cadmoselite (CdSe); SCAN+rVV10; energy relative to the NiAs type structure: -116.9 meV/atom
hexagonal O4PSc in P6222, at the lattice parameters of AlPO4; DD-RSH-CAM; theoretical band gap: 9.65 eV; vs experimental value: unstrained O4PSc (I41/amd): band gap 7.2 eV
monoclinic AgAuBa in C2/m; LDA; density of states within about 0.2 eV of the Fermi level: 0.416 states/eV per atom
monoclinic Al2SSe2 in Cc; PBEsol (remark: doubtful); hole mass (harmonic mean over directions): 0.744 m_e
tetragonal CuNi3Pt4 in P4/mmm, +3% [001] uniaxial strain, lateral dimensions fixed; PET-OMat-S (machine-learned potential); energy relative to the unstrained cell: 8.889 meV/atom; uniaxial stress, positive in tension: 6.861 GPa
monoclinic GaInN6Y4 in C2/m; HSE06; density: 6.446 g/cm³; mean distance to the nearest neighbour: 2.319 Å; lattice constant a: 5.873 Å; lattice constant b: 9.940 Å; lattice constant c: 5.870 Å; β of the conventional cell: 110.2 °
rhombohedral Ba2LaO6Ta in R-3; HSE06+BSE (remark: doubtful); binding energy of the lowest direct exciton: 0.670 eV; energy of the lowest bright exciton: 4.798 eV; refractive index at 589 nm with excitons: 2.192
C16H12N2O8PtS4 in P-1, at 6 GPa; r2SCAN+D3(BJ); lattice constant a: 7.258 Å; lattice constant b: 7.350 Å; lattice constant c: 8.716 Å; density: 2.868 g/cm³; mean distance to the nearest neighbour: 1.213 Å; shortest distance from Pt to its first shell of neighbours: 2.273 Å; vs experimental value: C16H12N2O8PtS4 (P-1): a = 7.701, b = 8.451, c = 8.682 Å (173 K, X-ray diffraction, on the paper's own axes)
rhombohedral S8Ti3Zr in R-3m; rVV10; elastic constant C44: 2.34 GPa; Poisson's ratio (Hill average): 0.315
tetragonal AlSr3 in P4/mmm; PET-OMat-S (machine-learned potential); lowest optical phonon at the zone centre (negative if imaginary): 51.72 cm⁻¹
trigonal CaS3Sn2 in P-3m1, P = 4.5 GPa; PBEsol; volume: 22.2 Å³/atom
IrCo11 in P-62m; SevenNet-l3i5 (machine-learned potential); elastic constant C44: 63.39 GPa; Poisson's ratio (Hill average): 0.303; longitudinal speed of sound in a polycrystal: 5.017 km/s; transverse speed of sound in a polycrystal: 2.669 km/s; elastic Debye temperature: 397.2 K